crystal & symmetry & functional & result & observed \\
\hline
rock-salt AgCl & Fm-3m & HSEsol & ε$_{s}$ 12 & static permittivity = 12.3 (at 2 MHz) \\
Magnéli phase V$_{4}$O$_{7}$ & - & SCAN & cell length a 5.551 Å; unit-cell parameter b 6.772 Å; c 6.941 Å; lattice angle α 64.27 deg; ∠(a, c) 70.75 deg; γ 75.42 deg & a = 5.504 Å (four-circle X-ray diffraction, on the paper's own axes) \\
Mn2SiO4 & Pnma & BEEF-vdW & P-wave velocity 6.42 km/s; v$_{T}$ 3.22 km/s; Θ$_{D}$ 466 K & longitudinal speed of sound = 6.99 km/s (300 K, isotropic average, from elastic constants), transverse speed of sound = 3.636 km/s (olivine, single crystal, 298 K, Hill average of single-crystal constants, resonance), Debye temperature = 535.2 K (olivine, single crystal, 298 K, from elastic constants, Hill average of single-crystal constants, resonance) \\
alpha-GeS & - & r2SCAN & cell length a 10.832 Å; unit-cell parameter b 3.589 Å; c 4.550 Å & a = 10.44, b = 3.65, c = 4.3 Å (diffraction, on the paper's own axes) \\